Calculated properties

| crystal | space group | system | method | remark | result | expt. |
|---|---|---|---|---|---|---|
| Bi2TeO6 | Ccce | fixed Bi2SeO6 cell | r2SCAN | - | mean nearest-neighbour (NN) spacing 2.030 angstrom; mean Te-site bond distance (CN = 4) 1.823 angstrom | - |
| Ca2Rh3Ni | R-3m | +2% [1-100] uniaxial strain, lateral dimensions fixed | WC | - | theoretical E_gap 0.00 eV | - |
| SrSc2O4 | Ama2 | - | PBEsol | - | conduction-band effective mass 0.54 mₑ | - |
| HgPb2Cl4 | C2/m | fixed HgPb2Br4 cell | HSE06 | - | theoretical minimum direct band gap 2.898 eV | - |
| Sc2Ru4ZnGa | P4/mmm | - | WC | doubtful: it includes the strain energy of another functional's geometry | formation enthalpy -0.28 eV/atom | - |
| PbSnO3 | Pnma | - | PBEsol | - | formation enthalpy -1.46 eV/atom | - |
| Mg6GeO8 | Fm-3m | - | BLYP+D3 | doubtful: it includes the strain energy of another functional's geometry | formation enthalpy -2.82 eV/atom | - |
| PbSiGe2 | C2/m | - | r2SCAN | - | volume per atom 26.1 Å³/atom | - |
| ordered Mg0.75Cd0.25Se | Cmmm | fixed Mg3ZnSe4 cell | PBEsol | - | lowest optical-branch frequency at the BZ center (negative for an imaginary mode) 55.82 1/cm | - |
| Mg2Nb2O7 | C2/m | - | r2SCAN | without LO-TO splitting | highest Γ-point phonon frequency 923 1/cm | - |
| ordered Cd0.5Zn0.5Se | P-4m2 | - | TASK | - | theoretical E_gap 2.23 eV | Cd0.5Zn0.5Se (alloy, F-43m): band gap 2.1 eV (experimental value quoted from Adachi's 2009 compilation) |
| V5Pt | Cmmm | - | HSE06 | - | formation enthalpy -0.33 eV/atom | - |
| Au2Cu3AgIn2 | C222 | - | r2SCAN | without LO-TO splitting | highest Γ-point phonon frequency 181 1/cm | - |
| TaNi6Cd | P4/mmm | - | MACE-MPA-0 (machine-learned potential) | - | volume per atom 12.7 Å³/atom | - |
| ellisite (Tl3AsS3) | - | fixed Tl3SbS3 cell | PBE0 | - | theoretical minimum direct band gap 2.572 eV | - |
| Al6PAs5 | P-4m2 | - | r2SCAN+rVV10 | - | conduction-band effective mass 0.31 mₑ | - |
| LuGeNO2 | Imma | - | BEEF-vdW | - | formation enthalpy -1.69 eV/atom | - |
| NaBa4CuC2O10 | I-42m | at a pressure of 12 GPa | DD-RSH-CAM | - | theoretical minimum direct band gap 5.993 eV | - |
| Pd | Fm-3m | +3.6% uniaxial strain along [110], other dimensions held | rSCAN | - | mean density of states in a window of roughly ±0.2 eV centred on EF 2.199 states/eV per atom; mean Fermi velocity ⟨vF⟩ 2.865 10⁵ m/s; intraband plasma frequency ωp (isotropic average) 7.128 eV; orientationally averaged ρλ figure of merit 4.501 10⁻¹⁶ Ω m²; ΔE vs. the undeformed cell 13.67 meV per atom; axial stress under uniaxial loading (tensile positive) 7.628 GPa | unstrained Pd (Fm-3m): plasma energy 5.5 eV |
| Sc4InSnC2 | P-6m2 | - | r2SCAN-L | - | formation enthalpy -0.73 eV/atom | - |
| KNaSbH | P3m1 | - | MACE-MPA-0 (machine-learned potential) | without LO-TO splitting | highest Γ-point phonon frequency 1629 1/cm | - |
| CaMg6Sc | P-6m2 | - | PBEsol | - | ρ(300 K) 19.8 uOhm cm | - |
| AlIn3O6 | R3 | - | HSE06 | - | theoretical E_gap 3.40 eV | - |
| S | C2221 | -0.75% biaxial strain in the (001) plane | r2SCAN+D3(BJ) | - | volume per atom 24.5 Å³/atom | unstrained S (Fddd): volume 25.76 Å³/atom (298 K, diffraction) |
| SrPt6B2 | P6/mmm | - | MS2 | - | theoretical E_gap 0.00 eV | - |
| MoN2 | P-6m2 | biaxially strained by +0.75% in the (0001) plane | TPSS | - | theoretical minimum direct band gap 1.113 eV | - |
| TiW2RuN2 | Imm2 | - | r2SCAN | - | density ρ 12.76 g cm⁻³; mean nearest-neighbour (NN) spacing 2.088 angstrom; lattice parameter along the a axis 4.180 angstrom; cell length b 4.238 angstrom; cell length c 7.999 angstrom; mean W-site bond distance (CN = 3) 2.106 angstrom | - |
| Cu2ZnSnSe2S2 | Cmm2 | - | mBEEF | doubtful: it includes the strain energy of another functional's geometry | energy relative to the composition-weighted average of Cu2ZnSnS4 and Cu2ZnSnSe4 in their P-42m forms 7.444 meV per atom | - |
| ZnIn2S2Se2 | P1 | at a pressure of 8 GPa | HSE06 | without LO-TO splitting | highest Γ-point phonon frequency 355 1/cm | - |
| ordered In0.5Al0.5Bi | I-42d | - | PBEsol | - | single-crystal elastic constant C44 23.80 GPa; Poisson's ratio νH in the Hill approximation 0.299; longitudinal sound velocity vl (polycrystalline) 3.082 km/s; vt (polycrystal) 1.649 km/s; θD^el 168.0 K | - |
| LaInF6 | R-3 | - | PBEsol | doubtful | density ρ 3.625 g cm⁻³; lattice parameter along the a axis 6.193 angstrom; cell length c 15.21 angstrom | - |
| PtPdSn4 | P4/mmm | - | PBEsol | - | volume per atom 22.4 Å³/atom | - |